| formula | space group | system | theory | remark | atomic volume [Å3/atom] | measured |
|---|---|---|---|---|---|---|
| chalcopyrite AgInS₂ | - | -1.5% uniaxial strain along [110] | CHGNet 0.3.0 (machine-learned potential) | - | 25.2 | unstrained AgInS2 (I-42d): volume = 24.16 Å³/atom (diffraction) |
| CrB-type YGe | - | - | MS-PBEl | - | 22.7 | - |
| H₄GeNBr₃ | R3, No. 146 | - | r2SCAN+D3(BJ) | - | 20.0 | - |
| wurtzite-stannite Cu₂HgSiS₄ | - | - | DFT-LDA | - | 18.4 | - |
| VNiAs | Pnma, No. 62 | +2% uniaxial strain along [100] | PET-MAD-S 1.6 (machine-learned potential) | - | 12.9 | - |
| TaSi₆CGe₆ | Cm, No. 8 | - | GFN1-xTB (tight binding) | - | 20.6 | - |
| Rb₃KZn₂Pb₂ | Pm, No. 6 | -1.5% biaxial strain in the (001) plane | PET-OMAD-S (machine-learned potential) | - | 38.4 | - |
| Na₂AgBi₃ZrS₈ | C2/m, No. 12 | - | DFT (PBEsol) | - | 23.5 | - |
| LiYbAg₂Sb₂ | P3̄m1, No. 164 | +1.5% biaxial strain in the (0001) plane | DFT (r2SCAN) | - | 22.6 | - |
| NbCo4Ti5 | P4/mmm | - | CHGNet 0.3.0 (machine-learned potential) | - | 14.1 | - |
| CoSn₈ | P6̄2m, No. 189 | - | DFT (r2SCAN) | - | 25.2 | - |
| AlCl₂Br | C2/m, No. 12 | - | PET-OMAD-S+D3(BJ) (machine-learned potential) | - | 27.6 | - |
| TaPCl | Cm, No. 8 | -2% biaxial strain in the (001) plane | vdW-DF-C09 | - | 18.4 | - |
| Pd₂Si | Fm3̄m, No. 225 | - | DFT (PBEsol) | - | 15.1 | Pd2Si (P-62m): volume = 13.94 Å³/atom (diffraction) |
| Rb₂AgHoF₆ | I4/m, No. 87 | - | DFT (PBEsol) | - | 18.1 | - |
| Mn3Pt4Ni | Cmmm | - | DFT (PBEsol) | - | 13.6 | - |
| 3R-Ta₂CS₂ | - | - | rVV10 | - | 16.3 | - |
| Ti₂Cr₂N₃ | I4/mmm, No. 139 | - | DFT (r2SCAN) | - | 9.7 | - |
| TaMnPd₂ | I4/mmm, No. 139 | - | BEEF-vdW | not the ground state | 15.4 | - |
| C₄S₆ | P2₁/c, No. 14 | -1% biaxial strain in the (010) plane | r2SCAN+D3(BJ) | - | 19.0 | unstrained C4S6 (P21/c): volume = 19.03 Å³/atom (293 K, diffraction) |
| PdZrF₆ | R3̄, No. 148 | at 1.5 GPa | DFT (r2SCAN) | - | 14.0 | - |
| Mg₄ZnCdO₆ | C2, No. 5 | - | MACE-MPA-0 (machine-learned potential) | - | 10.4 | - |
| CsSrBr₃ | P4/mbm, No. 127 | - | DFT (PBEsol) | - | 39.7 | - |
| TiCuB | P3̄m1, No. 164 | - | r2SCAN-L | - | 11.6 | - |
| Pt₂Ti₂MoWS₁₂ | C2, No. 5 | - | rev-vdW-DF2 | - | 18.9 | - |
| NiAs-type VS | - | at 10 GPa | DFT (r2SCAN) | - | 12.6 | VS (P63/mmc) at ambient pressure: volume = 14.21 Å³/atom (diffraction) |
| Pd₇PbP₂ | I4/mmm, No. 139 | -1.2% biaxial strain in the (001) plane | DFT (PBEsol) | - | 15.3 | - |
| SrCaIrGaO6 | Cm | - | DFT (r2SCAN) | - | 11.7 | - |
| RuPt | P4/mmm | - | DFT (PBEsol) | - | 14.1 | - |
| Ag₂SnS₂Te | Cmc2₁, No. 36 | - | DFT (PBEsol) | - | 26.2 | - |
| Ta₃Co₃Cu₄ | P3m1, No. 156 | - | DFT (r2SCAN) | - | 13.8 | - |
| Ca₃SiO | Pnma, No. 62 | +1% biaxial strain in the (010) plane | DFT (r2SCAN) | - | 21.2 | unstrained Ca3SiO (Pnma): volume = 20.98 Å³/atom (diffraction) |